DFT results

formula	space group	case	theory	remark	result	observed
CdS	P63mc	+1% biaxial strain in the (10-10) plane	PBEsol	-	c-axis length 27.19 Å; ρ_calc 4.794 g cm⁻³; nearest-neighbor distance averaged over all atoms 2.530 Å; shortest Cd–neighbor distance in the first coordination shell 2.530 Å; longest Cd bond length in the first coordination shell 2.536 Å; out-of-plane strain ε_⊥ for the (101̄0) orientation -1.122 %	unstrained CdS (hexagonal, P63mc): density 4.82 g/cm³ (298 K)
HfW₂Ge₃Si₃	I4mm	-	r2SCAN	-	ρ_calc 10.43 g cm⁻³; nearest-neighbor distance averaged over all atoms 2.657 Å; lattice parameter a 3.286 Å; c-axis length 25.00 Å; avg. NN distance at the Hf site (10 neighbors) 2.833 Å	-
SnBiBr	P3m1	-	TPSS	doubtful: it includes the strain energy of another functional's geometry	ΔH_f -0.23 eV per atom	-
CoAuCu2Zn4	Pmmm	-	PBE	-	density of electronic states g(E) within roughly 0.2 eV on either side of the Fermi level 0.469 states/eV per atom	-
YTaO₄	P4̄m2	-	PBEsol	-	ΔH_f -3.14 eV per atom	YTaO4 (M' monoclinic, P2/c): formation enthalpy -2067 kJ/mol, or -3.571 eV/atom (powder, 298 K, oxide melt solution calorimetry with literature oxide enthalpies)
ThNi2Ge2	I4/mmm	+1.5% biaxial strain in the (001) plane	r2SCAN	-	lattice parameter a 4.226 Å; c-axis length 9.533 Å; ρ_calc 9.650 g cm⁻³; nearest-neighbor distance averaged over all atoms 2.543 Å; shortest Th–neighbor distance in the first coordination shell 3.185 Å; longest Th bond length in the first coordination shell 3.484 Å	unstrained ThNi2Ge2 (ThCr2Si2 type, I4/mmm): a = 4.161, c = 9.677 Å
InAl3As4	Pm	-	GW (G0W0@PBE)	-	computed energy gap 1.77 eV	-
GaTiTaO₆	P4₂nm	at 7.5 GPa	PBE	-	lattice parameter a 4.619 Å; c-axis length 9.002 Å; ρ_calc 6.821 g cm⁻³; nearest-neighbor distance averaged over all atoms 1.964 Å	-
CdI2-type FeBr₂	P3̄m1	-	r2SCAN+rVV10	-	density of electronic states g(E) within roughly 0.2 eV on either side of the Fermi level 0.812 states/eV per atom; ⟨v_F⟩ 1.587 10⁵ m/s; spin polarisation near the Fermi level -100 %; largest on-site spin moment 3.577 μ_B	ordered moment 3.9 μB (for Fe)
Mn₂CO	P6̄m2	-	MS2	doubtful	density of electronic states g(E) within roughly 0.2 eV on either side of the Fermi level 0.151 states/eV per atom; spin polarisation near the Fermi level -18.87 %	-
NiCuAl₂	R3m	-	PBE	-	ρ_calc 5.398 g cm⁻³; nearest-neighbor distance averaged over all atoms 2.498 Å; lattice parameter a 2.761 Å; c-axis length 24.62 Å; avg. NN distance at the Cu site (12 neighbors) 2.661 Å	-
KCoNiIn₉	P6̄m2	-1.2% isotropic strain within the (101̄0) plane	PBEsol	doubtful: the k-mesh, or the interpolation on it, may be too coarse	density of electronic states g(E) within roughly 0.4 eV on either side of the Fermi level 0.321 states/eV per atom	-
PbO	-	sheet	HSE03	-	E_vac − E_VBM 5.03 eV	-
BeSe	F4̄3m	in the BeS lattice	PET-OMAD-S (machine-learned potential)	-	polycrystalline longitudinal elastic wave velocity v_l 6.703 km s⁻¹; transverse wave speed c_T in a polycrystalline solid 3.438 km s⁻¹; elastic-constant Debye temperature T_D 473.8 K	-
Sc₃InN₄	Pm3̄m	at 10 GPa	HSE06	-	computed min. direct gap 1.709 eV	-
HfZrO₄	I4₁/a	+1% uniaxial deformation along [001]	PBE	-	lattice parameter a 5.095 Å; c-axis length 10.62 Å; ρ_calc 8.046 g cm⁻³; nearest-neighbor distance averaged over all atoms 2.061 Å; shortest O–neighbor distance in the first coordination shell 2.057 Å; longest O bond length in the first coordination shell 2.079 Å	-
B₂NP	P6̄m2	at 4.5 GPa	GFN1-xTB (tight binding)	doubtful: it relaxed to a cell whose proportions differ from the given one's by over 8%	directionally averaged hole effective mass (harmonic mean) 0.205 m0	-
Ti₂Ga	P6₃/mmc	-	PBE	-	lattice parameter a 4.528 Å; c-axis length 5.468 Å; ρ_calc 5.658 g cm⁻³; nearest-neighbor distance averaged over all atoms 2.654 Å; shortest Ti–neighbor distance in the first coordination shell 2.614 Å; longest Ti bond length in the first coordination shell 2.950 Å	a = 4.51, c = 5.5 Å (Ni2In type, approximate composition, X-ray diffraction)
Sn₃MoSe₆Te₂	Pm	-	LDA	-	density of electronic states g(E) within roughly 0.4 eV on either side of the Fermi level 0.472 states/eV per atom	-
Ta₂Nb₂WGe₅	R3̄m	-	PBE	-	density of electronic states g(E) within roughly 0.2 eV on either side of the Fermi level 0.736 states/eV per atom	-
V2MnSi	Fm-3m	-	MACE-MPA-0 (machine-learned potential)	-	polycrystalline longitudinal elastic wave velocity v_l 5.643 km s⁻¹; transverse wave speed c_T in a polycrystalline solid 1.786 km s⁻¹; elastic-constant Debye temperature T_D 264.5 K	-
defect chalcopyrite CdGa2Se4	I-4	-	PBE+U	-	directionally averaged hole effective mass (harmonic mean) 0.326 m0	-
Mo₂Se₃Te	P3m1	+1% uniaxial deformation along [112̄0]	PBE+D3(BJ)	doubtful	average electron effective mass 0.54 m0	-
PdP₂	C2/c	-	SevenNet-l3i5 (machine-learned potential)	-	ΔH_f -0.45 eV per atom	-
Co₂PtSi₆	I4/mmm	-	revPBE	-	density of electronic states g(E) within roughly 0.2 eV on either side of the Fermi level 0.286 states/eV per atom	-
Ta2NbVGe2	P3m1	-	rev-vdW-DF2	doubtful: it includes the strain energy of another functional's geometry	ΔH_f 0.07 eV per atom	-
Hg₂STe	P3m1	-2% isotropic strain within the (0001) plane	AM05	-	cell volume per atom 30.3 Å3/atom	-
Ni	Fm3̄m	alternating spin-up and spin-down (111) planes	WC	-	largest on-site spin moment 0.238 μ_B	Ni (fcc, Fm-3m): ordered moment 0.6 μB (for Ni, 0 K, neutron diffraction)
BaSrTi₂O₆	I4mm	+2.4% (001) biaxial strain, out-of-plane dimension fixed	r2SCAN	-	average electron effective mass 0.69 m0	-
Nb₂TaCo₃	Cm	-	PET-OMat-S (machine-learned potential)	-	cell volume per atom 14.4 Å3/atom	-
Ti2GeSi3	C2	+1.5% shear strain between [100] and [010]	LDA	-	density of electronic states g(E) within roughly 0.2 eV on either side of the Fermi level 0.382 states/eV per atom; strain energy 1.167 meV/atom; shear stress component 1.778 GPa	-
Ge₃Si₃N₈	C2	+3.6% strain along [100], no Poisson relaxation	PBE	-	computed energy gap 2.30 eV	-